Simulation summary

HSE predicts that corundum-type Ti₂O₃ [R3̄c, no. 167] has a cell length a of 5.191 Å and a cell parameter along the c axis of 13.539 Å. When it is measured, a = 5.126, c = 13.878 Å (diffraction).